Simulation summary

Q: What does r²SCAN give for HfSiC<sub>2</sub> (P3m1)?
A: The calculated min. direct gap is 1.653 eV.

Q: What does LDA give for LaNi<sub>2</sub>PN (Cmcm)?
A: The volume is 13.1 A^3/atom.

Q: What does GGA-PBEsol give for In<sub>3</sub>BP<sub>4</sub> (Pmm2)?
A: The incompressibility is 77 GPa.

Q: What does PET-OMAD-S (machine-learned potential) give for ordered ZrSb<sub>0.5</sub>P<sub>0.5</sub> (P6<sub>3</sub>/mmc)?
A: The volume is 20.6 A^3/atom.

Task: estimate the PET-MAD-S 1.6 (machine-learned potential) result for SrGa<sub>6</sub> (P4/mmm) (remark: without LO-TO splitting).
Answer: highest-frequency Γ mode without LO–TO splitting 263 cm⁻¹

Task: estimate the PET-MAD-S 1.6+D3(BJ) (machine-learned potential) result for NaH<sub>4</sub>WNS<sub>4</sub> (I-4).
Answer: lowest optical-branch frequency at the BZ center (negative for an imaginary mode) -35.67 cm⁻¹

Q: What does r2SCAN+D3(BJ)-ATM give for SrScInSnO<sub>6</sub> (R3)?
A: The volume is 13.2 A^3/atom.

Q: What does PET-MAD-S 1.6 (machine-learned potential) give for CdHgZn<sub>4</sub>S<sub>2</sub>Te<sub>4</sub> (C222)?
A: The S-wave velocity of the polycrystalline material is 1.919 km/s and the Debye temperature (elastic) is 212.3 K.

Task: estimate the LAK result for SrHfPd<sub>2</sub>Al (I-4m2).
Answer: volume 22.7 A^3/atom

Q: What does HSE06 give for Ba<sub>2</sub>WO<sub>5</sub> (Pnma) (uniaxial strain ε = +1% along [001])?
A: The calculated E<sub>g</sub> is 4.27 eV.
As measured, unstrained Ba2WO5 (Pnma) has a band gap of 3.9 eV (powder, UV-vis diffuse reflectance).

Q: What does PET-OMat-S (machine-learned potential) give for Ta<sub>2</sub>ZrN<sub>3</sub> (Ima2)?
A: The incompressibility is 267 GPa.

Task: estimate the GGA-PBEsol result for PbSi<sub>3</sub>Ge<sub>4</sub> (R3m).
Answer: volume 23.5 A^3/atom

Task: estimate the PET-OMAD-S (machine-learned potential) result for SrCaAgSb (F-43m) (remark: without LO-TO splitting).
Answer: highest-frequency Γ mode without LO–TO splitting 151 cm⁻¹

Task: estimate the LDA (VWN) result for Sr2Au2ZnSi5 (Amm2) (+1% uniaxial strain along [100]).
Answer: electronic DOS in a window of about ±0.2 eV centered on the Fermi energy 0.370 states/eV per atom

Task: estimate the HSE06 result for Ga<sub>2</sub>AlBAs<sub>4</sub> (P-42m).
Answer: lattice parameter a 5.472 angstrom, unit-cell edge length c 5.434 angstrom, density ρ 4.867 g/cm³ and mean nearest-neighbor separation 2.262 angstrom

Task: estimate the r²SCAN result for ordered LaAl<sub>0.25</sub>Ga<sub>0.75</sub> (Cm) ((001) plane strained biaxially by +2%, remaining dimensions unchanged).
Answer: lowest optical-branch frequency at the BZ center (negative for an imaginary mode) 65.35 cm⁻¹